First-principles data

| formula | space group | functional | result | experiment |
|---|---|---|---|---|
| YCuSi | P-6m2, hexagonal | r²SCAN | plasma frequency ω$_{p}$ 4.36 eV; root-mean-square Fermi velocity 5.22 ×10⁵ m/s; ρ·λ 14.6 ×10⁻¹⁶ Ω m²; min. plasma freq. 3.61 eV; maximum plasma energy ħω_p 4.69 eV; resistivity–mean free path product along the best axis 13.7 ×10⁻¹⁶ Ω m² | - |
| Ta$_{4}$N$_{5}$ | I4/m, tetragonal | r²SCAN | plasma frequency ω$_{p}$ 5.35 eV; root-mean-square Fermi velocity 8.68 ×10⁵ m/s; ρ·λ 15.6 ×10⁻¹⁶ Ω m²; min. plasma freq. 2.97 eV; maximum plasma energy ħω_p 8.26 eV; resistivity–mean free path product along the best axis 7.16 ×10⁻¹⁶ Ω m² | - |
| TiTaMo | Cm | r²SCAN | plasma frequency ω$_{p}$ 4.05 eV; root-mean-square Fermi velocity 3.02 ×10⁵ m/s; ρ·λ 10.0 ×10⁻¹⁶ Ω m²; min. plasma freq. 3.79 eV; maximum plasma energy ħω_p 4.42 eV; resistivity–mean free path product along the best axis 8.93 ×10⁻¹⁶ Ω m² | - |
| CaLa2Y2 | R-3m | r²SCAN | plasma frequency ω$_{p}$ 2.36 eV; root-mean-square Fermi velocity 2.56 ×10⁵ m/s; ρ·λ 24.6 ×10⁻¹⁶ Ω m²; min. plasma freq. 2.21 eV; maximum plasma energy ħω_p 2.44 eV; resistivity–mean free path product along the best axis 22.5 ×10⁻¹⁶ Ω m² | - |
| Ba$_{8}$PtAg$_{2}$In | P2/m, monoclinic | r²SCAN | plasma frequency ω$_{p}$ 1.73 eV; root-mean-square Fermi velocity 2.51 ×10⁵ m/s; ρ·λ 44.1 ×10⁻¹⁶ Ω m²; min. plasma freq. 1.63 eV; maximum plasma energy ħω_p 1.86 eV; resistivity–mean free path product along the best axis 39.5 ×10⁻¹⁶ Ω m² | - |
| La3Si4 | Cmcm | r²SCAN | plasma frequency ω$_{p}$ 2.52 eV; root-mean-square Fermi velocity 3.77 ×10⁵ m/s; ρ·λ 31.2 ×10⁻¹⁶ Ω m²; min. plasma freq. 1.91 eV; maximum plasma energy ħω_p 3.29 eV; resistivity–mean free path product along the best axis 18.0 ×10⁻¹⁶ Ω m² | - |
| Mg$_{4}$Pt$_{2}$AlSi | P-6m2, hexagonal | r²SCAN | plasma frequency ω$_{p}$ 4.87 eV; root-mean-square Fermi velocity 10.0 ×10⁵ m/s; ρ·λ 21.5 ×10⁻¹⁶ Ω m²; min. plasma freq. 1.26 eV; maximum plasma energy ħω_p 5.90 eV; resistivity–mean free path product along the best axis 14.8 ×10⁻¹⁶ Ω m² | - |
| Ba$_{2}$Ag$_{6}$InAl | C2/m, monoclinic | r²SCAN | plasma frequency ω$_{p}$ 3.12 eV; root-mean-square Fermi velocity 5.13 ×10⁵ m/s; ρ·λ 27.2 ×10⁻¹⁶ Ω m²; min. plasma freq. 3.09 eV; maximum plasma energy ħω_p 3.19 eV; resistivity–mean free path product along the best axis 24.6 ×10⁻¹⁶ Ω m² | - |
| Sc$_{6}$P$_{2}$Te$_{3}$S | C2/m, monoclinic | r²SCAN | plasma frequency ω$_{p}$ 3.09 eV; root-mean-square Fermi velocity 4.11 ×10⁵ m/s; ρ·λ 22.4 ×10⁻¹⁶ Ω m²; min. plasma freq. 1.91 eV; maximum plasma energy ħω_p 3.55 eV; resistivity–mean free path product along the best axis 17.1 ×10⁻¹⁶ Ω m² | - |
| YbIrGe$_{3}$ | I4mm, tetragonal | r²SCAN | plasma frequency ω$_{p}$ 3.55 eV; root-mean-square Fermi velocity 4.70 ×10⁵ m/s; ρ·λ 18.9 ×10⁻¹⁶ Ω m²; min. plasma freq. 3.28 eV; maximum plasma energy ħω_p 4.03 eV; resistivity–mean free path product along the best axis 14.0 ×10⁻¹⁶ Ω m² | - |
| Ti$_{2}$NiGa$_{2}$ | P4/mbm, tetragonal | r²SCAN | plasma frequency ω$_{p}$ 2.12 eV; root-mean-square Fermi velocity 2.31 ×10⁵ m/s; ρ·λ 27.0 ×10⁻¹⁶ Ω m²; min. plasma freq. 1.87 eV; maximum plasma energy ħω_p 2.56 eV; resistivity–mean free path product along the best axis 20.0 ×10⁻¹⁶ Ω m² | - |
| Y$_{2}$Sc$_{2}$C$_{3}$ | C2/m, monoclinic | r²SCAN | plasma frequency ω$_{p}$ 1.01 eV; root-mean-square Fermi velocity 2.43 ×10⁵ m/s; ρ·λ 127 ×10⁻¹⁶ Ω m²; min. plasma freq. 0.68 eV; maximum plasma energy ħω_p 1.32 eV; resistivity–mean free path product along the best axis 79.6 ×10⁻¹⁶ Ω m² | - |
| CaNi$_{2}$As$_{2}$ | I4/mmm, tetragonal | r²SCAN | plasma frequency ω$_{p}$ 4.85 eV; root-mean-square Fermi velocity 5.71 ×10⁵ m/s; ρ·λ 12.2 ×10⁻¹⁶ Ω m²; min. plasma freq. 4.34 eV; maximum plasma energy ħω_p 5.75 eV; resistivity–mean free path product along the best axis 9.53 ×10⁻¹⁶ Ω m² | plasma energy 4.34 eV (single crystal, in the basal plane, 300 K, ab-plane reflectance) |
| Sc$_{2}$ZnSi$_{2}$ | C2/m, monoclinic | r²SCAN | plasma frequency ω$_{p}$ 2.67 eV; root-mean-square Fermi velocity 3.06 ×10⁵ m/s; ρ·λ 23.3 ×10⁻¹⁶ Ω m²; min. plasma freq. 2.47 eV; maximum plasma energy ħω_p 2.88 eV; resistivity–mean free path product along the best axis 18.9 ×10⁻¹⁶ Ω m² | - |
| La2RhZn | P2/m | r²SCAN | plasma frequency ω$_{p}$ 3.74 eV; root-mean-square Fermi velocity 4.59 ×10⁵ m/s; ρ·λ 17.0 ×10⁻¹⁶ Ω m²; min. plasma freq. 3.21 eV; maximum plasma energy ħω_p 4.08 eV; resistivity–mean free path product along the best axis 14.5 ×10⁻¹⁶ Ω m² | - |
| Mn2Co5Ga3 | R-3m | r²SCAN | plasma frequency ω$_{p}$ 2.84 eV; root-mean-square Fermi velocity 2.91 ×10⁵ m/s; ρ·λ 19.8 ×10⁻¹⁶ Ω m²; min. plasma freq. 0.38 eV; maximum plasma energy ħω_p 3.46 eV; resistivity–mean free path product along the best axis 13.3 ×10⁻¹⁶ Ω m² | - |
| Hf5Sn3 | P63/mcm | r²SCAN | plasma frequency ω$_{p}$ 2.60 eV; root-mean-square Fermi velocity 3.63 ×10⁵ m/s; ρ·λ 27.6 ×10⁻¹⁶ Ω m²; min. plasma freq. 2.19 eV; maximum plasma energy ħω_p 3.28 eV; resistivity–mean free path product along the best axis 18.6 ×10⁻¹⁶ Ω m² | - |
| PtAgZn$_{2}$ | Fm-3m, cubic | r²SCAN | plasma frequency ω$_{p}$ 8.59 eV; root-mean-square Fermi velocity 12.1 ×10⁵ m/s; ρ·λ 8.25 ×10⁻¹⁶ Ω m² | - |
| Ni$_{2}$InTe | Pbcm, orthorhombic | r²SCAN | plasma frequency ω$_{p}$ 3.95 eV; root-mean-square Fermi velocity 4.08 ×10⁵ m/s; ρ·λ 14.2 ×10⁻¹⁶ Ω m²; min. plasma freq. 3.63 eV; maximum plasma energy ħω_p 4.15 eV; resistivity–mean free path product along the best axis 12.1 ×10⁻¹⁶ Ω m² | - |
| Ti4IrZn3 | P4/mmm | r²SCAN | plasma frequency ω$_{p}$ 2.35 eV; root-mean-square Fermi velocity 2.34 ×10⁵ m/s; ρ·λ 22.0 ×10⁻¹⁶ Ω m²; min. plasma freq. 1.52 eV; maximum plasma energy ħω_p 2.67 eV; resistivity–mean free path product along the best axis 16.9 ×10⁻¹⁶ Ω m² | - |
| KV$_{5}$Te$_{8}$ | C2/m, monoclinic | r2SCAN+rVV10 | plasma frequency ω$_{p}$ 0.70 eV; root-mean-square Fermi velocity 1.10 ×10⁵ m/s; ρ·λ 142 ×10⁻¹⁶ Ω m²; min. plasma freq. 0.58 eV; maximum plasma energy ħω_p 0.76 eV; resistivity–mean free path product along the best axis 120 ×10⁻¹⁶ Ω m² | - |
| Ta2FeB2 | Cmmm | r²SCAN | plasma frequency ω$_{p}$ 2.34 eV; root-mean-square Fermi velocity 3.41 ×10⁵ m/s; ρ·λ 33.4 ×10⁻¹⁶ Ω m²; min. plasma freq. 2.11 eV; maximum plasma energy ħω_p 2.71 eV; resistivity–mean free path product along the best axis 25.7 ×10⁻¹⁶ Ω m² | - |
| FeB4 | P63/mmc | r²SCAN | plasma frequency ω$_{p}$ 4.25 eV; root-mean-square Fermi velocity 4.29 ×10⁵ m/s; ρ·λ 12.7 ×10⁻¹⁶ Ω m²; min. plasma freq. 3.93 eV; maximum plasma energy ħω_p 4.81 eV; resistivity–mean free path product along the best axis 11.0 ×10⁻¹⁶ Ω m² | - |
| YAg$_{8}$In$_{3}$ | P3m1, trigonal | r²SCAN | plasma frequency ω$_{p}$ 3.67 eV; root-mean-square Fermi velocity 6.92 ×10⁵ m/s; ρ·λ 27.9 ×10⁻¹⁶ Ω m²; min. plasma freq. 3.57 eV; maximum plasma energy ħω_p 3.85 eV; resistivity–mean free path product along the best axis 26.8 ×10⁻¹⁶ Ω m² | - |